cubic Si3N4 by DFT-HSE06 → theoretical minimum direct band gap 4.82 eV, D_calc 4.06 g cm⁻³, energy relative to the most stable decomposition products 138 meV atom⁻¹ [experimental value: band gap 5.05 eV, density 4 g/cm³ (γ)]
perovskite KZnF3 (Pm-3m) by DFT-HSE06 → theoretical minimum direct band gap 8.07 eV